First-principles data

Within r2SCANh, In<sub>6</sub>AsP<sub>5</sub> (P31m) (shear strain of +3% between the [11-20] and [1-100] directions) is found to have a calculated lowest direct bandgap of 1.364 eV.
Within PBEsol, GaAl2P3 (Cc) (+1% uniaxial strain along [100]) is found to have a volume per atom of 20 Å³ per atom.
HZO (Cmmm) was studied in WC (remark: doubtful: it includes the strain energy of another functional's geometry), where its energy relative to the I41/a phase equals 33.68 meV atom⁻¹.
Within MACE-MPA-0 (machine-learned potential), TiPt2Al4 (R-3m) is found to have a ΔH<sub>f</sub> of -0.9 eV/atom.
Within r2SCANh, YbI2 (Pnnm) (+3.6% shear strain between [001] and [100]) is found to have a strong-absorption onset (α = 10 μm⁻¹) of 5.613 eV, a R(589 nm) of 10.61 %, a 589 nm refractive index of 1.966, an optical constant k at λ = 589 nm of 0.000, a 193 nm refractive index of 2.694 and an optical constant k at λ = 193 nm of 1.063.
Bi<sub>2</sub>Ba<sub>5</sub>OTe (P4/mmm) was studied in HSE06, where its calculated lowest direct bandgap equals 0.996 eV, its Voigt–Reuss–Hill shear modulus equals 19.12 GPa, its Young's modulus (Voigt–Reuss–Hill average) equals 47.99 GPa, its elastic constant C<sub>11</sub> equals 64.19 GPa, its elastic constant C<sub>12</sub> equals 20.00 GPa and its elastic constant C<sub>13</sub> equals 17.43 GPa.
Ga3Se2S (P3m1) (+0.75% biaxial strain in the (0001) plane) was studied in MS2 (remark: doubtful: the cell may not be fully relaxed), where its electron band mass equals 0.21 m₀.
Within rev-vdW-DF2, zirconium triselenide (Cmcm) (at a pressure of 4.5 GPa) is found to have a calculated energy gap of 0.0 eV. Experiment gives ZrSe3 (P21/m) an optical gap of 1.1 eV (for indirect transitions, at room temperature, from a Tauc plot of absorption, on a single crystal).